PBE gives a Zn(As) center in rhombohedral KCu4As2 (space group R-3m) (1 out of 8) an energy of substitution of 0.94 eV. LDA gives the (1 0 0) face of tetragonal CaMnZn2 (space group P4/nmm) (8.1 Å thin film) a density of states within about 0.2 eV of the Fermi energy of 0.836 states/eV per atom and a maximum local spin moment of 0.001 μ_B. SevenNet-0 (machine-learned potential) predicts that monoclinic In2AgAu5O4 (space group Pm) has a K_0 of 91 GPa. EAM (force field) predicts that the (110) surface of AgAl3 (space group P2/c) (14.3 Å film) has an E_surf of 1.12 J m-2. PBEsol gives AlGaBN3 (space group Pm) an atomic volume of 9.1 Å^3/atom. r²SCAN0 gives rhombohedral SnSi4C5 (space group R3m) a theoretical largest energy gap near the Fermi level of 2.837 eV and a theoretical energy gap between occupied and unoccupied states of 2.837 eV. PBE+D4 predicts that the (11-20) surface of wurtzite InP (space group P63mc) (8.3 Å film) has a VBM depth below vacuum of 5.40 eV. Experimentally, InP (F-43m) has an ionisation energy of 5.7 eV (sum of gap and electron affinity). PBE+D3(BJ) gives a 2D form of trigonal HfSTe (space group P3m1) (3 monolayers) an energy of cleavage of 0.45 J m-2. PET-OMat-S (machine-learned potential) gives L12-ordered Au3Cu an atomic volume of 16.5 Å^3/atom. Measurements on Au3Cu (Pm-3m) find a volume of 15.58 Å³/atom (diffraction). PBEsol gives tetragonal Ba2SnRuO6 (space group P4/mmm) an atomic volume of 13.4 Å^3/atom. PBEsol predicts that a B(Si) center (site 2 of 2) in orthorhombic SnSi3O8 (space group Cmmm) (1 out of 6) has a lattice parameter a of 6.201 Å, a cell parameter along the b axis of 6.482 Å, a cell parameter along the c axis of 5.521 Å, an average distance from the dopant site to its 6 nearest neighbors of 1.815 Å and a ΔV_atom/V_atom of 4.000 %. PBE predicts that the (1 0 0) face of orthorhombic TaNbO5 (space group Pmn2_1) (5.8 Å thin film) has a theoretical band-gap energy of 2.33 eV. PBEsol predicts that the (001) surface of tetragonal scheelite BiVO4 (space group I41/a) (11.6 Å film) has an E_surf of 0.40 J m-2. r2SCAN predicts that a Ge(Al) center in tetragonal Al (space group I4/mmm) (1 out of 36) has a lattice parameter a of 2.829 Å, a cell parameter along the c axis of 3.989 Å, an average distance from the dopant site to its 12 nearest neighbors of 2.841 Å and a ΔV_atom/V_atom of 0.329 %. PBEsol gives an As(S) center in tetragonal Pb2SSe (space group P4/nmm) (dopant: As, 25%) a theoretical energy gap between occupied and unoccupied states of 0.000 eV. PBE predicts that an In(Si) center (site 3 of 4) in orthorhombic Si7C6Ge (space group Imm2) (dopant: In, 14.3%) has a density of states within about 0.4 eV of the Fermi energy of 0.078 states/eV per atom. PBE predicts that monoclinic Li2GaAlO4 (space group C2/m) (remark: doubtful) has an orientationally averaged effective hole mass (harmonic average) of 1.196 mₑ. mBJ gives a B(C) center in β-SiC (1 out of 27) a theoretical largest energy gap near the Fermi level of 1.805 eV and a theoretical energy gap between occupied and unoccupied states of 0.000 eV. When undoped SiC (beta, F-43m) is measured, the band gap is 2.4 eV. r2SCAN predicts that cubic CaZnMn4Se8 (space group F-43m) (remark: not the ground state) has a magnetic moment of 1.14 μB/atom. PBEsol gives a (110)-cut slab of VPtSi (film thickness ~8 Å, plane indexed on the ordered lattice, Nb replacing the outermost Si atoms) an avg. NN distance r_NN of 2.485 Å, a thickness between the outermost atoms of 6.752 Å and a minimum distance d_min from a substitution site to any atom in the rest of the slab of 2.602 Å. PET-OMat-S (machine-learned potential) gives Pb2Si3Ge5 (space group Cm) a formation energy from the elements of 0.17 eV atom⁻¹. LDA predicts that a sheet of HfTaTe4 (space group P2/m) (2 layers) has a density of states within about 0.2 eV of the Fermi energy of 0.537 states/eV per atom. revPBE gives monoclinic ZrTiSi2 (space group P2_1/m) a density of states within about 0.2 eV of the Fermi energy of 0.288 states/eV per atom. r²SCAN+rVV10 gives a Bi(Mo) center in α-MoTe2 (1 out of 8) an energy of substitution of 3.43 eV. MACE-MPA-0 (machine-learned potential) predicts that HfZr3O8 (space group P1) has an isotropic shear modulus μ (Hill approximation) of 80.74 GPa, a Young's modulus (Voigt–Reuss–Hill average) of 212.4 GPa, an ω_max(Γ) of the simulation cell of 692.8 cm⁻¹, a mixing enthalpy with respect to P21/c HfO2 and P21/c ZrO2 of 1.077 meV/atom, a Poisson's ratio (Hill) of 0.315 and a longitudinal sound velocity v_l (polycrystalline) of 6.734 km/s. SevenNet-0 (machine-learned potential) predicts that the (110) surface of ZrTiSi4 (space group C2/m) (10.5 Å film) has an E_surf of 1.63 J m-2. PBEsol predicts that a (001) film of KI (about 10 Å thick, with Rb for the outermost K) has a VBM depth below vacuum of 5.46 eV. PET-OMAD-S (machine-learned potential) predicts that trigonal SnGe2SeTe2 (space group P3m1) has an atomic volume of 26.0 Å^3/atom. r2SCAN predicts that a v(Ta)[0] center (site 2 of 2) in orthorhombic Ta2WMoP4 (space group Amm2) (cell size N_atoms = 24) has a density of states within about 0.4 eV of the Fermi energy of 0.346 states/eV per atom. MS2 predicts that cubic MgZnAl4O8 (space group F-43m) has a conduction-band effective mass of 0.36 mₑ. PBE predicts that the (1 0 0) face of D0a MoNi3 (8.3 Å thin film) has a vacuum work function of 4.98 eV. PBEsol gives the (1 1 0) face of L10 NiPt (space group P4/mmm) (11.4 Å thin film) a magnetic moment of 0.56 μB/atom.